DFT results

With r2SCAN, we obtain for rutile-type zirconia (at p = 2 GPa) a (V − V_0)/V_0 of -0.930 %.
With PBEsol+SOC, we obtain for L12 Mn3Ge (-2% equibiaxial strain in (001)) an electronic density of states near the Fermi level (within about 0.2 eV) of 1.249 states/eV per atom, a maximum spin magnetic moment on a single atom of 2.291 Bohr magnetons and a magnitude of the largest atomic orbital magnetic moment of 0.019 Bohr magnetons. As measured, unstrained Mn3Ge (Pm-3m) has an ordered moment of 0.87 μB (powder, for Mn, saturation magnetisation per Mn).
Calculations on Li2InO2F in P-3m1, #164 with PET-OMAD-S (machine-learned potential) (remark: without LO-TO splitting) yield an ω_max(Γ) of 551 1/cm.
With SevenNet-0 (machine-learned potential), we obtain for CaLu2SnO6 in R3, #146 an elastic stiffness constant C44 of 63.44 GPa, a ν_H of 0.306, a polycrystalline longitudinal elastic wave velocity v_l of 5.440 km/s, a speed of sound (shear waves, polycrystal) of 2.874 km/s and a Debye temperature from elastic constants of 399.6 K.
Calculations on Ru2Ni3 in C2/m, #12 with r2SCAN (remark: doubtful) yield an average volume per atom of 12.0 Å3/atom.
Calculations on MgTaRu2 in P4/mmm, #123 with LDA yield an electronic density of states near the Fermi level (within about 0.2 eV) of 0.529 states/eV per atom and an average v_F of 4.879 10⁵ m/s.
With PBEsol, we obtain for Ti2N2O in I4/mmm, #139 (fixed Zr2N2O cell) a lowest zone-center optical phonon frequency (negative if imaginary) of -190.2 1/cm.
Calculations on SrCuZn2In in Imm2, #44 with LDA (remark: doubtful: it includes the strain energy of another functional's geometry) yield a formation energy from the elements of -0.20 eV/atom.
Calculations on In2SeBr2Cl2 in Fmmm with PBEsol yield an electron band mass of 0.64 m_0.
With HSE06, we obtain for TaNb5S6 in P-31m (+2% biaxial strain in the (0001) plane) (remark: doubtful) a strain energy of 11.73 meV atom⁻¹.
Calculations on In3Ga2AsSb4 in R3m, #160 (-2.25% [0001] uniaxial strain, lateral dimensions fixed) with r2SCAN yield a calculated band gap of 0.00 eV.
Calculations on Sn2SiS2Se4 in P3m1, #156 with HISS yield a calculated minimum direct energy gap of 1.627 eV.